First-principles data

According to r²SCAN, Y6AsP2S3 (C2/m) has a NN Y–P separation of 2.78 angstrom, a NN Y–S separation of 2.81 angstrom and a NN Y–As separation of 2.83 angstrom.

According to r²SCAN, ZnSeO4 (Cmcm) has a CBM effective mass of 0.40 m0.

At the r2SCAN+rVV10 level, Au4Sb2Te3 (C2/m) shows an absorption cross section per unit volume of a small sphere in water from 400 to 700 nm of 9.7 μm²/μm³ and an absorption cross section per unit volume of a small sphere in water from 700 to 1350 nm of 2.0 μm²/μm³.

At the r2SCAN+rVV10 level, SbSAt (Pnma) shows an avg. Bader charge (Sb) of 1.12 e, an avg. Bader charge (S) of -0.82 e and an avg. Bader charge (At) of -0.30 e.

According to r²SCAN, HfZrNiCu (Amm2) has a DOS at E_F with SOC of 0.74 per eV per atom and a spin-orbit-corrected cohesive energy E_coh of 5.31 eV/atom.

At the r2SCAN+rVV10 level, Sr2PtBiN (P4/mmm) shows a R(450 nm) of 49 %, a R(550 nm) of 51 %, a R(633 nm) of 48 % and a R(650 nm) of 48 %.

According to r²SCAN, Ti2NbIr (Ama2) has a worst-axis ρ_0λ of 16.4 ×10⁻¹⁶ Ω m².

At the r²SCAN level, Li3ScNp2Se6 (C2/m) shows an energy above the ground-state hull of 20 meV atom⁻¹, a cohesive energy of the solid of 4.49 eV/atom, a mass density of 5.99 g cm⁻³ and a formation energy E_f calculated with spin–orbit coupling (SOC) of -1.732 eV/atom.

At the r²SCAN level, Y3MnC3 (Cmcm) shows a mean atomic volume of 16.0 Å³/atom.

According to r²SCAN, LiBiCuO3 (P-1) has an energy above the ground-state hull of 54 meV atom⁻¹, a cohesive energy of the solid of 3.98 eV/atom, a mass density of 6.80 g cm⁻³ and a formation energy E_f calculated with spin–orbit coupling (SOC) of -1.207 eV/atom.

At the r²SCAN level, CaPt2ZnAl (I-4m2) shows a partial DOS of Ca 3d states at E_F per eV and Ca atom of 0.24, a partial DOS of Pt 5d states at E_F per eV and Pt atom of 0.20, a partial DOS of Zn 3d states at E_F per eV and Zn atom of 0.010 and a partial DOS of Al 3p states at E_F per eV and Al atom of 0.47.

At the r²SCAN level, RbCeVO5 (C2/c) shows a n(Rb 4p) per atom summed over filled states of 6.0, a centroid of the occupied Rb 4p PDOS (E_VBM = 0) of -8.41 eV, a n(Ce 5d) per atom summed over filled states of 1.4, a centroid of the occupied Ce 5d PDOS (E_VBM = 0) of -2.57 eV, a n(Ce 4f) per atom summed over filled states of 0.9 and a centroid of the occupied Ce 4f PDOS (E_VBM = 0) of -1.13 eV.

At the r²SCAN level, K2MnH5 (P4/mmm) shows an average QTAIM atomic volume of K of 21.7 Å3, an average QTAIM atomic volume of Mn of 11.8 Å3 and an average QTAIM atomic volume of H of 12.6 Å3.

At the r²SCAN level, RaCa2Y6O12 (P-6) shows an electric field gradient (EFG) V_zz at radium nuclei of 63.5 ×10²¹ V/m² and an asymmetry parameter η of the Ra EFG tensor of 0.00.

At the HSE level, Nb2NiRuSn2 (I-42d) shows a computed E_g of 0.57 eV.

According to r²SCAN, Ca4Ag3F12 (Im-3) has a net magnetic moment μ of 0.05 μB per atom.

At the r²SCAN level, Mg3In4Al (I4/mmm) shows an imaginary part of the dielectric constant due to interband transitions at 0.5 eV of 103, an imaginary part of the dielectric constant due to interband transitions at 0.75 eV of 54, an imaginary part of the dielectric constant due to interband transitions at 1 eV of 64, an imaginary part of the dielectric constant due to interband transitions at 1.25 eV of 44, an imaginary part of the dielectric constant due to interband transitions at 1.5 eV of 39 and an imaginary part of the dielectric constant due to interband transitions at 2 eV of 20.

At the r²SCAN level, LaSnGe (Cmcm) shows a DOS at E_F with SOC of 0.62 per eV per atom.

At the r²SCAN level, ZnIn2 (I4/mcm) shows a N(E_F) of 0.37 per eV per atom.

At the r2SCAN+U level, BaMg30NiO32 (P4/mmm) shows a n(Ba 5p) per atom summed over filled states of 5.6, a centroid of the occupied Ba 5p PDOS (E_VBM = 0) of -10.10 eV, a n(Ni 3d) per atom summed over filled states of 8.2, a centroid of the occupied Ni 3d PDOS (E_VBM = 0) of -2.97 eV, a n(O 2p) per atom summed over filled states of 5.5 and a centroid of the occupied O 2p PDOS (E_VBM = 0) of -3.12 eV.

At the r2SCAN+rVV10 level, Na2YScTe4 (P2/m) shows an average QTAIM atomic volume of Na of 10.0 Å3, an average QTAIM atomic volume of Y of 16.1 Å3, an average QTAIM atomic volume of Sc of 12.1 Å3 and an average QTAIM atomic volume of Te of 47.6 Å3.

At the r²SCAN level, Pd2Si (P-62m) shows a computed E_g of 0.00 eV. In the lab, it shows a band gap of 0 eV (a metal, no gap).

According to r²SCAN, Nd2MgSnO6 (P21/c) has an elastic modulus c46 of 3.6 GPa.

According to r²SCAN, LaGaSnGe (Pmmm) has a NN Ga–Sn separation of 3.19 angstrom and a NN La–Ge separation of 3.19 angstrom.

According to r²SCAN, Sc2Ir2GaAl3 (Cm) has a n(Ga 4p) per atom summed over filled states of 2.4, a centre of gravity of the occupied Ga 4p states with respect to the Fermi energy of -3.30 eV, a n(Al 3p) per atom summed over filled states of 2.3 and a centre of gravity of the occupied Al 3p states with respect to the Fermi energy of -3.36 eV.

According to r²SCAN, Pd3Ag8 (C2/m) has an average QTAIM atomic volume of Pd of 17.2 Å3 and an average QTAIM atomic volume of Ag of 16.3 Å3.

According to r²SCAN, Ti5MnCo6 (Cmmm) has a worst-axis ρ_0λ of 20.3 ×10⁻¹⁶ Ω m² and a spin polarisation of the current of 33 %.

According to r²SCAN, La2Ni2Zn (Cmmm) has a N(E_F) of 0.77 per eV per atom.

At the r2SCAN+rVV10 level, CoTeI (Pmmn) shows a DOS at E_F with SOC of 0.27 per eV per atom.

At the r²SCAN level, Eu2GeB2O8 (Pbcn) shows a mean atomic volume of 10.9 Å³/atom. In experiments on it, the volume is 10.80 Å³/atom (293 K, diffraction).

According to r²SCAN, YIr2PdB (P4/mmm) has a plasma frequency ω_p of 2.63 eV, an RMS Fermi velocity of 4.94 ×10⁵ m/s, a ρλ of 38.9 ×10⁻¹⁶ Ω m², a ħω_p,min of 2.38 eV, a largest principal value of ω_p of 3.06 eV and a ρ × λ (best axis) of 25.1 ×10⁻¹⁶ Ω m².

According to r²SCAN, FeCoP2 (Pmc21) has a plasma frequency ω_p of 2.78 eV, an RMS Fermi velocity of 4.66 ×10⁵ m/s, a ρλ of 30.7 ×10⁻¹⁶ Ω m², a ħω_p,min of 2.45 eV, a largest principal value of ω_p of 3.24 eV and a ρ × λ (best axis) of 20.3 ×10⁻¹⁶ Ω m².